Computed values

## HfTaSnSe6 (space group Cm), sheet, 2 layers
HSE06+D3(BJ) results
calculated band gap: 0.00 eV

## Ta2WMo5 (space group No. 69)
r²SCAN+D3(BJ)-ATM+SOC results
calculated band gap: 0.00 eV

## Mg3Pd, (11-20) film, about 12 Å thick, with Li for the outermost Mg
HSE06 results
calculated band gap: 0.00 eV

## TiMo2Al2, (100) surface slab, thickness ≈ 10 Å, indices referred to the ordered cell, Co substituted for the outermost Al
r2SCAN results
calculated band gap: 0.00 eV

## Sc6Zn4CdSi (space group No. 65)
N12 results
calculated band gap: 0.00 eV

## Cu2ZnSnSeTe3 (space group No. 8)
LDA results
calculated band gap: 0.00 eV

## zirconium titanate (110) surface (space group No. 109), 9.4 Å slab
r2SCAN results
calculated band gap: 3.41 eV
measured: bulk ZrTiO4 (alloy, Pbcn): band gap 3.65 eV (diffuse reflectance at room temperature)

## HfP2O6ClF (space group No. 156)
HSE12s results
calculated band gap: 7.10 eV

## Ba5P4 (001) surface (space group No. 64), 12.5 Å slab
HSE06 results
calculated band gap: 1.12 eV

## Ti2V3Si4 (010) surface (space group No. 14), 12.8 Å slab
HISS results
calculated band gap: 0.00 eV

## Y2Hf2N3 (space group C2/m)
HSE06 results
calculated band gap: 0.00 eV

## MgZnIn, (11-20) surface slab, thickness: approx. 9 Å
HSE12+SOC results
calculated band gap: 0.00 eV